Simulation summary

* Pb2HfTiO6 (P4/mmm), at p = 10 GPa: PBE0 computed direct gap E_g,dir 3.505 eV
* ZrSiC2 (P63mc): PBEsol directionally averaged hole effective mass (harmonic mean) 0.199 mₑ
* Tl2Ba2CuO6 (Cmce), -1.6% biaxial strain parallel to (001): PET-MAD-S 1.6 (machine-learned potential) volume per atom 16 Å³ per atom [observed: unstrained Tl2Ba2CuO6 (Cmce): volume = 15.87 Å³/atom (diffraction)]
* Ba2TiRuO6 (P4/mmm): PBEsol (remark: doubtful: it includes the strain energy of another functional's geometry) E_form -2.5 eV per atom
* ScAlSi2O7 (C2): PBE Debye temperature from elastic constants 711.7 K
* RuCo2NiSi8 (Cm): PET-OMat-S (machine-learned potential) lowest ω_opt(Γ) (< 0 if imaginary) 79.69 cm-1
* Y3Sc4GaN8 (Pmmm), -1% [100] uniaxial strain: PBEsol volume per atom 12 Å³ per atom
* Ga3As2Sb (I-4m2): RPBE c44 41.35 GPa, polycrystalline Poisson's ratio ν (Hill average) 0.228, empirically predicted hardness H_V 5.068 GPa, longitudinal wave speed c_L in a polycrystal 4.374 km/s, shear sound speed (polycrystalline) 2.596 km/s, Debye temperature from elastic constants 286.3 K
* Hf2GeSiO8 (I-4m2), +1.5% [110]/[001] shear strain: PBEsol mean NN distance 1.759 Å, minimum distance from Hf to its nearest neighbors 2.084 Å, first-shell Hf bond distance (max.) 2.312 Å
* Li2MgMn3O8 (R-3m), +2.4% uniaxial strain along [0001]: PBE magnetic moment per atom 0.6 Bohr magnetons per atom [observed: Li2MgMn3O8 (P4332): net moment = 0.643 μB/atom (roughly, at 1.8 K, by magnetisation measurements, on a polycrystal)]
* TiTaO4 (Cmmm): PBEsol density of states within about 0.2 eV of the Fermi energy 0.541 states/eV per atom, spin polarization ratio near the Fermi energy 36.42 %, largest single-site spin moment (m_max) 0.384 μB
* CdCl2-type NiCl2 (R-3m), at p = 3 GPa: PET-OMat-S+D3(BJ) (machine-learned potential) volume per atom 18 Å³ per atom [observed: NiCl2 (R-3m) at ambient pressure: volume = 20.31 Å³/atom (diffraction)]
* Si3GeN4SeO (P1), ordered P1 structure with 42% unlike-atom pairs: MACE-MPA-0 (machine-learned potential) relative energy taking the P1 atomic ordering with 46% unlike-species pairs as zero 30.33 meV/atom
* HfZrO4 (P-4m2), +0.8% biaxial strain in the (001) plane: PBE volume per atom 11 Å³ per atom
* rocksalt HfN (Fm-3m): WC density of states within about 0.2 eV of the Fermi energy 0.301 states/eV per atom, ⟨v_F⟩ 10.97 10⁵ m/s
* AlHf2TaO8 (I-4): PBEsol E_form -3.3 eV per atom
* Bi2O3 (Fdd2): PBE+D3(BJ) cell parameter a 10.98 Å, lattice parameter b 17.12 Å, unit-cell edge length c 3.504 Å, D_calc 9.395 g cm⁻³, mean NN distance 2.223 Å [observed: Bi2O3 (α, P21/c): density = 9.39 g/cm³]
* orthorhombic tridymite (SiO2) (C2221), -1.5% [010] uniaxial strain: PBE electron effective mass 7.37 mₑ [observed: SiO2 (amorphous): electron mass = 0.5 m_e (film, tunnelling effective mass, thermally grown thin oxide, Fowler-Nordheim tunnelling)]
* CoNiB2 (Pmn21), -1.5% uniaxial strain along [100]: LAK density of states within about 0.2 eV of the Fermi energy 0.398 states/eV per atom
* MoSi2-type Hf2Cu: PBEsol volume per atom 18 Å³ per atom [observed: volume = 18.64 Å³/atom (diffraction)]
* α-CsCl (Pm-3m), +1% biaxial strain parallel to (001): PBE average electronic part of the relative permittivity 2.712 [observed: unstrained CsCl (CsCl type, Pm-3m): electronic permittivity = 2.6 (infrared reflectivity oscillator fit)]
* Mn2PBr (P-6m2): rev-vdW-DF2 volume per atom 21 Å³ per atom
* InAlO3 (R3c), +1% biaxial strain parallel to (11-20): MACE-MPA-0+D3(BJ) (machine-learned potential) E(ε) − E(0) 1.893 meV/atom, average in-plane stress (σ_xx + σ_yy)/2 (tensile > 0) 2.895 GPa
* ScAlO3 (R3c), +2% uniaxial strain along [1-100]: r²SCAN computed energy gap 5.2 eV